Computed values

crystal, symmetry, case, functional, remark, result, experimental value
trigonal NaGaSn7, P3m1, -, r2SCAN+rVV10, -, K_0 44 GPa, -
monoclinic Li24Zr6O19(O2)5, Cm, start: r²SCAN, GW (G0W0@r2SCAN), -, calculated bandgap 5.66 eV, -
monoclinic Tl2MoO6, P21/c, -, r2SCAN, -, calculated minimum direct band gap 1.69 eV, -
CoPd5SiB, Pmc21, "double counting: fixed, bands: r2scan, kelvin: 600", "r2SCAN+DMFT at 600 K with a fixed double counting, paramagnetic", -, "E_g (DMFT, paramagnetic) 0.0 eV; maximum persistent local magnetic moment along one axis in the paramagnetic state (DMFT) 1.23 μB; maximum root-mean-square z component of the instantaneous local moment in DMFT 1.70 μB", -
zircon-type NdCrO4, -, -, r2SCAN+U, -, ρ_calc 5.02 g/cm³; energy above the lowest-energy combination of other phases -3 meV atom⁻¹, -
AgCdTeI, P3m1, (0001) surface, r2SCAN+rVV10, -, E_surf 0.37 J/m², -
cubic Mo, P4132, ISPIN = 1, r2SCAN, -, volume per atom 16.1 Å³/atom, Mo (Im-3m): volume = 15.59 Å³/atom (diffraction)
orthorhombic Cu2Ge2O5, Cmmm, -, r2SCAN, -, formation enthalpy -1.25 eV atom⁻¹, -
Li2BeF4, Fd-3m, -, r2SCAN+rVV10, -, shear modulus 59 GPa; Young's modulus 145 GPa, -
monoclinic Mg3MnVO5, Cm, -, r2SCAN+U, -, max. atomic moment 4.20 μB; magnetization 0.00 T; energy change from FM to the most stable non-FM ordering -118 meV per magnetic atom, -
TiCr3B8, R3m, -, r2SCAN, -, shear modulus 232 GPa; Young's modulus 531 GPa, -
tetragonal HfInPo, P4/nmm, -, r2SCAN+rVV10, -, ρ_calc 9.25 g/cm³; energy above the lowest-energy combination of other phases 241 meV atom⁻¹; E_coh per atom 4.14 eV atom⁻¹; D(E_F) 0.42 per eV per atom, -
ThSi, Pnma, anion: Si, r2SCAN, -, hydrolysis reaction energy ΔE for SiH4 generation -2.78 eV per H₂O, -
Li3MgNiZn3P4, P-43m, -, r2SCAN, -, calculated bandgap 0.00 eV, -
cubic MnO3, Pm-3m, "j: 1.1, double counting: fixed, bands: pbesol, kelvin: 600", PBEsol+DMFT at 600 K with J = 1.1 eV and a fixed double counting, -, "DMFT magnetic-ion character of the band-edge states (lesser of the two edge values, 0 if there is no gap or a broad band defines it) 0.00 %", -
monoclinic Be7Ni8Cr14Sn2O40, Pm, -, r2SCAN, -, formation enthalpy -2.13 eV atom⁻¹, -
rhombohedral Ru6Si, R-3m, -, r2SCAN, -, volume per atom 13.3 Å³/atom, -
triclinic Fe2(SO4)2(OH)2·7H2O, P1, -, derived from the RPA on the spins' coupling (on r2SCAN+U's orbitals), -, energy gain of the best antiparallel spin arrangement over parallel alignment in the random phase approximation 43 meV per magnetic atom, -
monoclinic CrRuO5, P21/c, -, r2SCAN+rVV10, -, formation enthalpy -1.43 eV atom⁻¹, -
L12 Ti3Al, -, -, r2SCAN, -, ρ_calc 4.27 g/cm³; D(E_F) 0.949 per eV per atom, Ti3Al (P63/mmc): density = 4.2 g/cm³
trigonal CuCr4VS8, P3m1, -, r2SCAN, -, K_0 81 GPa, -
tetragonal MnFe8(101) surface, I4/mmm, -, r2SCAN, -, work function 4.08 eV, -
orthorhombic Hf3Se4, Pnnm, -, r2SCAN+rVV10, -, ρ_calc 9.32 g/cm³; energy above the lowest-energy combination of other phases 58 meV atom⁻¹; E_coh per atom 5.80 eV atom⁻¹; D(E_F) 0.37 per eV per atom, -
rhombohedral BaSm2MnHPO2F2, R3m, -, r2SCAN, 4f moments left out, max. atomic moment 3.29 μB; magnetization 0.00 T; energy change from FM to the most stable non-FM ordering -221 meV per magnetic atom, -